DFT results

DFT (PBEsol) run on TlHgAsS3 (Cmce) finished: length of lattice vector a = 8.152 Å, b = 9.114 Å, unit-cell parameter c = 15.94 Å [lab value: a = 8.123, b = 9.135, c = 16.188 Å (diffraction, on the paper's own axes)]
DFT (r2SCAN) run on monoclinic La₄Pd₂Sn₅ (C2/m, No. 12) finished: length of lattice vector a = 14.73 Å, b = 4.699 Å, unit-cell parameter c = 11.29 Å
DFT (PBEsol) run on orthorhombic CuRbS₃U (Cmcm, No. 63) finished: length of lattice vector a = 3.896 Å, b = 14.48 Å, unit-cell parameter c = 10.11 Å [lab value: a = 3.989, b = 14.399, c = 10.296 Å (153 K, diffraction, on the paper's own axes)]
DFT (r2SCAN) run on Ba2In5Ga3 (C222), Cd substituting for In (site 2 of 4), 1 in 15 finished: length of lattice vector a = 6.833 Å, b = 6.802 Å, unit-cell parameter c = 11.64 Å, average bond length at the dopant site (4 nearest neighbors) = 2.927 Å, volume change per atom = -0.461 %
DFT (r2SCAN) run on Hf₂Se₆Zr, atomically thin sheet finished: length of lattice vector a = 3.783 Å, b = 19.64 Å, thickness t measured between outermost atomic centres = 3.115 Å
DFT (r2SCAN) run on orthorhombic Al₁₀CuPtW₄ (Fmmm, No. 69), Sn substituting for Al (Sn_Al) (next to 6 Al, 1 Cu, 1 Pt and 4 W), on 1 of 20 sublattice sites finished: length of lattice vector a = 7.623 Å, b = 7.635 Å, unit-cell parameter c = 16.56 Å, average bond length at the dopant site (12 nearest neighbors) = 2.858 Å, volume change per atom = 1.762 %
DFT (PBEsol) run on L12-ordered CrPt₃, Zn substituting for Cr (Zn_Cr), on 1 of 8 sublattice sites finished: length of lattice vector a = 3.862 Å, average bond length at the dopant site (12 nearest neighbors) = 2.751 Å, volume change per atom = 0.028 %
DFT (r2SCAN) run on tetragonal ordered Mg₀.₂Cd₀.₈S₀.₆Te₀.₄ (I4̄m2, No. 119) finished: length of lattice vector a = 4.364 Å, unit-cell parameter c = 30.15 Å
DFT (r2SCAN) run on tetragonal Ca₂IrPt₃Si₄ (P4̄m2, No. 115) finished: length of lattice vector a = 4.100 Å, unit-cell parameter c = 10.13 Å
DFT (r2SCAN) run on hexagonal GaLaPd₂ (P6₃/mmc, No. 194) finished: length of lattice vector a = 4.435 Å, unit-cell parameter c = 9.672 Å, crystal density = 8.494 g/cm³, mean distance to the closest neighbouring atom = 2.745 Å, smallest interatomic separation = 2.640 Å
DFT (r2SCAN) run on tetragonal As₃CsMg₄ (P4/mmm, No. 123), Ge substituting for As (Ge_As) (8-fold site), on 1 of 12 sublattice sites finished: length of lattice vector a = 4.472 Å, unit-cell parameter c = 10.80 Å, average bond length at the dopant site (8 nearest neighbors) = 2.768 Å, volume change per atom = -0.067 %
DFT (r2SCAN) run on hexagonal HfMoN₃Zr (P6₃mc, No. 186), C substituting for N (C_N) (next to 3 Hf and 3 Mo), on 1 of 24 sublattice sites finished: length of lattice vector a = 3.053 Å, unit-cell parameter c = 16.61 Å, average bond length at the dopant site (6 nearest neighbors) = 2.236 Å, volume change per atom = 0.113 %